Calculated properties

formula; symmetry; system; functional; remark; result; measured
Tl2PtBr5Cl; No. 107; -; PBEsol; doubtful; hole mass (harmonic mean over directions) 1.021 m_e; -
MgZn2O3; No. 156; biaxially strained by +3% in the (0001) plane, cell otherwise fixed; optB88-vdW; -; "energy relative to the unstrained cell 18.68 meV/atom; mean in-plane stress, positive in tension 7.730 GPa"; -
Ba2AgAuO4; C2/m; -; CAM-B3LYP; -; volume 18.1 Å³ per atom; -
TiNiCuAl; No. 216; -0.5% isotropic strain within the (001) plane; vdW-DF-C09; -; "density of states within about 0.2 eV of the Fermi level 0.507 states/eV per atom; mean Fermi velocity 3.140 10⁵ m/s; energy relative to the unstrained cell 0.321 meV/atom; mean in-plane stress, positive in tension -0.779 GPa"; -
HgCd3STe3; No. 160; -; PET-OMAD-S+D3(BJ) (machine-learned potential); -; energy of formation -0.28 eV per atom; -
ScGeS; P4/nmm; -; PBEsol; -; resistivity times mean free path, ρλ (along c) 81.51 10⁻¹⁶ Ω m²; -
PSF3 (thiophosphoryl fluoride); No. 31; external pressure of 0.5 GPa; DD-PBE0; -; theoretical band gap 8.69 eV; -
BaCa3Se4; P4/mmm; -; AM05; -; energy of formation -2.07 eV per atom; -
V3Ta5; No. 123; -; PBEsol; -; resistivity at 300 K 24.5 μΩ cm; -
NbNi2Cu; No. 123; at the lattice parameters of NbIr2Cu; r2SCAN; without LO-TO splitting; top optical phonon 161 cm⁻¹; -
Cd3S2Te; No. 119; -; Stillinger-Weber (force field); -; highest zone-centre vibration of the computed cell 372.9 cm⁻¹; -
AuZnGe; No. 216; -; SevenNet-l3i5 (machine-learned potential); -; "longitudinal speed of sound in a polycrystal 2.977 km/s; transverse speed of sound in a polycrystal 0.540 km/s; elastic Debye temperature 68.17 K"; -
Mg2HgZn5S8; No. 156; -; PBEsol; -; lowest optical phonon at the zone centre (negative if imaginary) 19.79 cm⁻¹; -
TiCr2; No. 227; -0.5% uniaxial deformation along [111]; HSE06; -; volume 12.9 Å³ per atom; unstrained TiCr2 (P63/mmc): volume = 14.05 Å³/atom (diffraction)
MgZrNi2; No. 71; -; HISS; -; theoretical band gap 0.00 eV; -
Mg2OsRuO8; No. 3; -; r2SCAN+rVV10; -; net moment 0.16 μB per atom; -
Mg6NPSb2; No. 225; at the lattice parameters of Mg6NPBi2; WC; -; theoretical band gap 0.72 eV; -
In4AlN5; No. 44; +1.2% uniaxial deformation along [010]; r2SCAN; without LO-TO splitting; top optical phonon 674 cm⁻¹; -
HgPb3Se4; No. 215; -; GAM; -; highest zone-centre vibration of the computed cell 125.8 cm⁻¹; -
Mg2ZnCdPt2O8; No. 44; -; PBE0; -; theoretical band gap 3.49 eV; -
CdPbS2; No. 123; -; HSEsol; -; "density of states within about 0.4 eV of the Fermi level 0.086 states/eV per atom; highest zone-centre vibration of the computed cell 183.2 cm⁻¹; energy of mixing from PbS and CdS in the Fm-3m structure 86.86 meV/atom"; -
La2Rh; No. 164; -; PET-OMat-S (machine-learned potential); -; volume 33.8 Å³ per atom; -
Ca4Co; Pm-3m; -; PET-OMat-S (machine-learned potential); -; energy of formation 0.14 eV per atom; -
zinc metagermanate ilmenite; -; -1.5% isotropic strain within the (11-20) plane; r2SCAN; -; static permittivity 13.3; -